First-principles data

Formula & Symmetry & Case & Theory & Result & experimental value \\
\hline
TiGeSi & F222, #22 & - & DFT (PBEsol) & a-axis length 4.877 Å; b-axis lattice constant 8.363 Å; unit-cell parameter c 8.616 Å; mass per unit volume 5.616 g/cc; average nearest-neighbor distance 2.571 Å; shortest Si–X distance (X in the first shell) 2.570 Å & - \\
MgZn & P6$_3$/mmc, #194 & +2% biaxial strain in the (0001) plane & DFT (PBEsol) & a-axis length 5.329 Å; unit-cell parameter c 8.699 Å; mass per unit volume 4.176 g/cc; average nearest-neighbor distance 2.767 Å; shortest Mg–X distance (X in the first shell) 2.699 Å; maximum distance from Mg to its first-shell neighbors 3.277 Å & - \\
Na$_2$ZnSe$_2$ & Ibam, #72 & - & DFT (PBEsol) & a-axis length 6.575 Å; b-axis lattice constant 11.66 Å; unit-cell parameter c 6.077 Å; mass per unit volume 3.838 g/cc; average nearest-neighbor distance 2.640 Å & a = 6.628 Å (300 K, powder XRD, on the paper's own axes) \\
LaYAl2O6 & P4/mmm & - & DFT-LDA & a-axis length 3.691 Å; unit-cell parameter c 7.377 Å; mass per unit volume 6.244 g/cc; average nearest-neighbor distance 1.987 Å & - \\
IrNi$_5$Cu$_2$Al$_8$ & Cmmm, #65 & +1.2% uniaxial strain along [100] & DFT (PBEsol) & a-axis length 5.897 Å; b-axis lattice constant 8.168 Å; unit-cell parameter c 8.157 Å; mass per unit volume 7.004 g/cc; average nearest-neighbor distance 2.498 Å; shortest Ni–X distance (X in the first shell) 2.462 Å & - \\
Sr3CdFe2O6 & C2/m & -0.8% biaxial strain in the (100) plane & DFT (PBE) & a-axis length 9.089 Å; b-axis lattice constant 5.745 Å; unit-cell parameter c 6.707 Å; mass per unit volume 5.602 g/cc; average nearest-neighbor distance 2.125 Å; shortest Sr–X distance (X in the first shell) 2.643 Å & - \\
La$_3$Co$_2$Ga$_2$ & Pbcm, #57 & - & DFT (PBE) & a-axis length 5.776 Å; b-axis lattice constant 8.262 Å; unit-cell parameter c 13.12 Å & - \\
TaNbC2 & P-6 & +2.25% uniaxial strain along [0001] & DFT (PBE) & a-axis length 5.254 Å; unit-cell parameter c 6.157 Å; mass per unit volume 10.08 g/cc; average nearest-neighbor distance 2.174 Å; shortest Ta–X distance (X in the first shell) 2.151 Å; maximum distance from Ta to its first-shell neighbors 2.213 Å & - \\
RuPtP$_2$F$_2$ & P3m1, #156 & at 1.5 GPa & rev-vdW-DF2 & a-axis length 3.408 Å; unit-cell parameter c 9.553 Å; mass per unit volume 6.843 g/cc; average nearest-neighbor distance 2.283 Å; mean Ru-site bond distance (CN = 6) 2.268 Å & - \\
Pb$_5$Se$_3$Te$_2$ & C2/m, #12 & -1% biaxial strain in the (001) plane & DFT (PBEsol) & a-axis length 14.49 Å; b-axis lattice constant 4.369 Å; unit-cell parameter c 10.88 Å; mass per unit volume 8.473 g/cc; average nearest-neighbor distance 3.070 Å; shortest Se–X distance (X in the first shell) 3.034 Å & - \\
BaSrZn$_2$O$_2$S$_2$ & Amm2, #38 & - & DFT (PBEsol) & a-axis length 5.952 Å; b-axis lattice constant 3.852 Å; unit-cell parameter c 12.56 Å; mass per unit volume 5.211 g/cc; average nearest-neighbor distance 2.246 Å; shortest O–X distance (X in the first shell) 1.967 Å & - \\
lithium indium telluride (LiInTe$_2$) & P3m1, #156 & +0.75% biaxial strain in the (0001) plane & DFT (PBEsol) & a-axis length 4.541 Å; unit-cell parameter c 7.232 Å; mass per unit volume 4.846 g/cc; average nearest-neighbor distance 2.721 Å; shortest Te–X distance (X in the first shell) 2.651 Å; maximum distance from Te to its first-shell neighbors 2.908 Å & unstrained LiInTe2 (tetragonal, I-42d): density = 4.87 g/cm³ \\